First-principles data

HfWN2 (P-6m2)
functional: DFT (PBE)
mean density of states in a window of roughly ±0.2 eV centred on EF: 0.324 states/eV per atom

cubic perovskite O3SnSr
functional: PBE+U
electron effective mass: 0.20 m0

orthorhombic Ge2PbSn (Pmm2, no. 25), biaxially strained by -2.4% in the (100) plane
functional: DFT (PBEsol)
cell volume per atom: 29.4 Å³/atom

orthorhombic N5V4Zr (Immm, no. 71)
functional: PET-OMAD-S (machine-learned potential)
remark: without LO-TO splitting
highest phonon wavenumber at q = 0 (without LO–TO splitting): 700 cm⁻¹

Ba2ScTaO6 (Pmm2)
functional: SCAN
calculated direct gap Eg,dir: 1.622 eV
measured: Ba2ScTaO6 (Fm-3m): band gap 4.66 eV (powder, diffuse reflectance)

alpha-PbO2-type O2Ti, biaxially strained by +2.4% in the (010) plane
functional: GFN1-xTB (tight binding)
calculated E_gap: 1.96 eV
measured: O2Ti (Pbcn): band gap 3.18 eV (powder, nanostructure, valence-loss EELS and UV-VIS diffuse reflectance)

rhombohedral InN2Sc (R-3m, no. 166), (0001) plane strained biaxially by +2%, remaining dimensions unchanged
functional: DFT (PBE)
remark: without LO-TO splitting
highest phonon wavenumber at q = 0 (without LO–TO splitting): 533 cm⁻¹

rhombohedral SeTeZn2 (R3m, no. 160)
functional: CHGNet 0.3.0 (machine-learned potential)
remark: without LO-TO splitting
highest phonon wavenumber at q = 0 (without LO–TO splitting): 166 cm⁻¹

hexagonal CdS (P6_3mc, no. 186), biaxially strained by +0.5% in the (10-10) plane
functional: HSE06@PBE
calculated direct gap Eg,dir: 2.015 eV
measured: unstrained CdS (sphalerite, F-43m): band gap 2.4 eV

tetragonal S3Se2TeZn6 (P4/mmm, no. 123)
functional: DFT (PBEsol)
remark: doubtful
mean density of states in a window of roughly ±0.4 eV centred on EF: 0.189 states/eV per atom

CoAl (R-3m), spins alternating (11-20) planes
functional: DFT (PBE)
mean density of states in a window of roughly ±0.4 eV centred on EF: 1.060 states/eV per atom
maximum atom-resolved spin moment: 0.001 μ_B

rhombohedral In2MgSe4 (R-3m, no. 166)
functional: DFT-LDA
ΔE relative to I-42d: -40.35 meV/atom

monoclinic CoMg3O4 (Pm, no. 6)
functional: DFT (PBEsol)
cell volume per atom: 11.7 Å³/atom

monoclinic HfO8Ti3 (Pm, no. 6), biaxially strained by -2% in the (001) plane
functional: DFT (PBEsol)
E_strain: 1.883 meV/atom
direction-averaged in-plane stress σip (positive for tension): -0.695 GPa

orthorhombic O3SrZr (Imma, no. 74)
functional: hybrid DFT (HSE06)
calculated E_gap: 5.21 eV

CdZn5S3Se3 (P3m1), +2.25% shear strain between [1-100] and [11-20]
functional: Stillinger-Weber (force field)
E_strain: 1.197 meV/atom
shear stress component: 0.748 GPa

orthorhombic Pd2Pt3RuSi3 (Amm2, no. 38)
functional: DFT (r2SCAN)
density: 12.55 g/cm^3
average nearest-neighbour interatomic distance: 2.424 Å
lattice parameter a: 3.710 Å
unit cell dimension b: 10.37 Å
lattice constant c: 6.768 Å
average Pt-site bond length (12 nearest neighbors): 2.753 Å

trigonal Ga4In4SSe7 (P3m1, no. 156), under 2 GPa
functional: PBE+D3(BJ)
harmonic average of the effective mass of holes over crystal directions: 0.161 m0

Ga2Al2SnO8 (C2/m), -1% biaxial strain in the (001) plane
functional: vdW-DF2
electron effective mass: 0.34 m0

monoclinic Nb4Si12TiZr (P2, no. 3)
functional: RPBE
mean density of states in a window of roughly ±0.4 eV centred on EF: 0.276 states/eV per atom

orthorhombic C3O8Ti (Cmmm, no. 65)
functional: DFT (PBEsol)
remark: doubtful
direction-averaged optical dielectric constant: 8.800

MoReSe4, sheet
functional: DFT-LDA
mean density of states in a window of roughly ±0.2 eV centred on EF: 0.424 states/eV per atom

MoSSe, sheet
functional: DFT (PBEsol)
average two-dimensional elastic modulus E2D: 124.0 N/m

tetradymite-type Sb2SeTe2
functional: PET-OMAD-S (machine-learned potential)
remark: doubtful: it includes the strain energy of another functional's geometry
formation enthalpy: -0.19 eV per atom

orthorhombic O6Si2Sn (C222, no. 21), [010] axis strained uniaxially by +2%
functional: DFT-LDA
lattice parameter a: 5.147 Å
unit cell dimension b: 9.619 Å
lattice constant c: 5.750 Å
density: 3.160 g/cm^3
average nearest-neighbour interatomic distance: 1.636 Å
smallest first-neighbour distance of oxygen: 1.597 Å

WS2 (P63/mmc), +1.2% biaxial strain in the (0001) plane
functional: DFT-LDA
electron effective mass: 0.53 m0

rhombohedral CdHgSe2 (R3m, no. 160), biaxially strained by -2% in the (0001) plane
functional: DFT (r2SCAN)
cell volume per atom: 28.7 Å³/atom

trigonal Se
functional: PBE+D3(BJ)
remark: doubtful: it relaxed to a cell whose proportions differ from the given one's by over 8%
calculated E_gap: 0.45 eV
measured: band gap 1.8 eV (0 K)

delafossite PdCoO2 (R-3m), at 12 GPa
functional: optB88-vdW
mean density of states in a window of roughly ±0.2 eV centred on EF: 0.158 states/eV per atom
average Fermi velocity: 5.313 10⁵ m/s

tetragonal MnVZn6 (P4/mmm, no. 123), biaxially strained by -1.6% in the (001) plane
functional: MACE-MPA-0 (machine-learned potential)
cell volume per atom: 14.0 Å³/atom

monoclinic AlGaO3 (Cm, no. 8), biaxially strained by -0.75% in the (001) plane
functional: DFT (PBEsol)
first-shell O bond distance (max.): 2.034 Å
lattice strain Δd/d0 of the (001) planes: 0.466 %

Ge2BiSb3Te8 (Pm), +1.5% biaxial strain in the (001) plane
functional: rev-vdW-DF2
cell volume per atom: 32.0 Å³/atom